Computed values

| crystal | symmetry | case | method | result | lab value |
|---|---|---|---|---|---|
| CaCo7B16O32 | C2 | - | r2SCAN+U | density 4.18 g/cm³; energy above competing phases 62 meV/atom | - |
| Cd3BeSe4 | P-43m | Li replacing Cd (Li_Cd) | r2SCAN+rVV10, against HSE06's band edges | defect's acceptor level, above the valence-band top 0.34 eV; defect's deepest level, from the nearer band edge 0.34 eV | - |
| Er3Cu3Sb4 | I-43d | (110)-oriented surface | r2SCAN meta-GGA | surface energy 1.09 J/m² | - |
| half-Heusler YNiSb | - | - | r2SCAN+rVV10 | volume 20.9 Å³ per atom | volume = 20.96 Å³/atom (diffraction) |